{"compound": "Al4Ga3P2As5", "space_group": "Cm, #8", "system": "ε_biax = -1% in the (010) plane", "method": "GFN1-xTB (tight binding)", "mean atomic volume [A^3/atom]": 22.0}
{"compound": "ZnMgO2", "space_group": "P3m1, #156", "system": "uniaxial strain ∥ [0001]: +2%", "method": "PET-OMAD-S+D3(BJ) (machine-learned potential)", "mean atomic volume [A^3/atom]": 11.7}
{"compound": "AlIrCoTi", "space_group": "Pmmm, #47", "system": "ε_biax = +1% in the (010) plane", "method": "PBE", "mean atomic volume [A^3/atom]": 13.7}
{"compound": "CsK3Hg4Sb4", "space_group": "P2/m", "method": "PET-OMat-S (machine-learned potential)", "mean atomic volume [A^3/atom]": 38.0}
{"compound": "Sn2CoPd", "space_group": "Pnnm, #58", "method": "PBEsol", "mean atomic volume [A^3/atom]": 18.2}
{"compound": "BiSb", "space_group": "R3m", "method": "PBEsol", "mean atomic volume [A^3/atom]": 32.3}
{"compound": "A15 V3Si", "system": "pressure: 8 GPa", "experiment": "V3Si (Pm-3n) at ambient pressure: volume 13.15 Å³/atom (diffraction)", "method": "PBEsol", "mean atomic volume [A^3/atom]": 12.1}
{"compound": "alpha-PbCsBr3", "system": "uniaxial strain ∥ [110]: +1.5%", "experiment": "unstrained PbCsBr3 (Pm-3m): volume 40.45 Å³/atom (diffraction)", "method": "r2SCAN", "mean atomic volume [A^3/atom]": 41.9}